We ran r²SCAN on gamma-TiAl [P4/mmm] (at 6 GPa) and found that its volume is 15.3 Å³/atom.

When Sc3AlO6 [R3] is calculated with SevenNet-l3i5 (machine-learned potential), the bulk modulus is 178 GPa.

We ran GGA-PBE on tetragonal B1 In1 N2 [P-4m2] (+1.5% uniaxial strain along [110]) and found that its volume is 10.2 Å³/atom.

When orthorhombic Co1 Cu1 Sb6 [Pmn2_1] (+4.5% uniaxial strain along [010]) is calculated with r2SCAN+rVV10, the density of states within about 0.4 eV of the Fermi level is 0.481 states/eV per atom.

We ran r²SCAN on Cu4In3AlO8 [P2/m] (-1% uniaxial strain along [001]) and found that its longest distance from Cu to its first shell of neighbours is 1.841 Å and its mean transverse strain is 0.400 %.

We ran r²SCAN on rhombohedral Co1 F8 Tl5 [R-3m] and found that its net moment is 0.00 μB/atom.

We ran r²SCAN on tetragonal Ba3 O9 Ti1 Zr2 [P4/mmm] (+1% uniaxial strain along [110]) and found that its mean transverse strain is -0.237 %.

We ran LAK on monoclinic O4 Sn1 Zr1 [C2] and found that its mean electron mass is 0.69 m_e.

We ran optB88-vdW on rhombohedral Co1 Mo1 Si4 [R-3m] (at 1.5 GPa) and found that its volume is 14.3 Å³/atom.

When trigonal Mg1 O6 Zn5 [P31m] (-1.5% biaxial strain in the (0001) plane) is calculated with GLLB-SC, the calculated smallest direct gap is 2.883 eV.

When CdSnSTe [P4/mmm] is calculated with r²SCAN, the density of states within about 0.2 eV of the Fermi level is 0.149 states/eV per atom.

When rhombohedral ordered Mg0.8Zn0.2O [R-3m] (+3% biaxial strain in the (10-10) plane, other dimensions held) is calculated with SevenNet-l3i5+D3(BJ) (machine-learned potential), the energy relative to the unstrained cell is 18.57 meV/atom and the mean in-plane stress, positive in tension is 9.983 GPa.

We ran SevenNet-0 (machine-learned potential) on monoclinic ordered PtGe0.125Si0.875 [Pm] (-3% biaxial strain in the (100) plane) and found that its volume is 15.6 Å³/atom.

When orthorhombic C1 Si1 [Imm2] is calculated with GGA-PBE (remark: without LO-TO splitting), the top optical phonon is 886 cm-1. Experiment gives C1 Si1 (3-layer polytype, F-43m) a highest zone-centre phonon of 795 cm⁻¹ (Raman).

We ran GGA-PBEsol on orthorhombic Si2 Ta1 Ti1 [Pmm2] and found that its lattice constant a is 3.509 Å, its lattice constant b is 3.774 Å, its lattice constant c is 4.489 Å, its density is 7.959 g/cm³ and its mean distance to the nearest neighbour is 2.585 Å.

We ran GGA-PBEsol on rhombohedral ordered Mg0.2Cd0.8Se0.6Te0.4 [R3m] and found that its lattice constant a is 4.408 Å, its lattice constant c is 53.91 Å, its density is 5.305 g/cm³ and its mean distance to the nearest neighbour is 2.666 Å.

We ran LDA on tetragonal ordered Sr0.5Ca0.5Zr0.5Ti0.5O3 [P-42_1m] and found that its energy relative to the I-4 order is 4.187 meV/atom.

We ran GGA-PBEsol on tetragonal Hf1 O5 W1 [I4mm] and found that its volume is 19.2 Å³/atom.

We ran optB88-vdW on rhombohedral ordered Ta0.4Nb0.6N [R-3m] (at 10 GPa) and found that its density of states within about 0.2 eV of the Fermi level is 0.447 states/eV per atom.

We ran GGA-PBEsol on beta-tin Ge [I41/amd] (remark: doubtful) and found that its energy relative to the diamond structure is 154.9 meV/atom.

We ran PET-OMat-S (machine-learned potential) on hexagonal Ge1 W1 [P-6m2] and found that its lowest optical phonon at the zone centre (negative if imaginary) is 182.5 cm⁻¹.

When orthorhombic ordered Cd0.8Zn0.2Te [Imm2] is calculated with Stillinger-Weber (force field), the volume is 32.8 Å³/atom.

When ZrVN2 [P-3m1] (-4.5% biaxial strain in the (0001) plane) is calculated with SevenNet-l3i5 (machine-learned potential) (remark: without LO-TO splitting), the top optical phonon is 550 cm-1.

When beta-Ge3N4 [P6_3/m] (+2% biaxial strain in the (0001) plane, other dimensions held) is calculated with r2SCAN+D3(BJ), the mean electron mass is 0.21 m_e.

When CoNiGeSi [Pmc21] (+5.4% shear strain between [001] and [100]) is calculated with GGA-PBE, the density of states within about 0.2 eV of the Fermi level is 0.345 states/eV per atom, the energy relative to the unstrained cell is 14.89 meV/atom and the shear stress is 6.836 GPa.

We ran HSE06@PBE on tetragonal ordered Hf0.25Zr0.75Se2 [P-4m2] (remark: doubtful: the step to a band edge, which was taken from another method's bands, may not hold here) and found that its calculated band gap is 1.11 eV.

We ran TPSS on cubic perovskite PbTiO3 (started as Pmmm) and found that its energy of formation is -2.37 eV/atom. As measured, PbTiO3 (distorted CaTiO3 type, P4mm) has a formation enthalpy of -286.5 kcal/mol (298 K).

When a sheet of PbPS3 (+1% biaxial strain in its plane) is calculated with GGA-PBE, the mean distance to the nearest neighbour is 2.250 Å, the height between the outermost atoms is 3.419 Å, the shortest distance from S to its first shell of neighbours is 2.053 Å and the longest distance from S to its first shell of neighbours is 2.053 Å.

When orthorhombic BiNiO3 [Pnma] is calculated with GGA-PBE, the density of states within about 0.4 eV of the Fermi level is 0.456 states/eV per atom.

We ran AM05 on hexagonal Ge1 Pt6 Si2 [P-62m] (+2% biaxial strain in the (0001) plane, other dimensions held) and found that its calculated band gap is 0.00 eV.

When monoclinic Ag7 Au1 In1 Sn1 [Pm] is calculated with LAK, the energy of formation is 0.06 eV/atom.

When rhombohedral ordered In0.5Ga0.5P0.5As0.5 [R3m] (+0.75% uniaxial strain along [0001]) is calculated with LDA (VWN), the calculated band gap is 0.00 eV.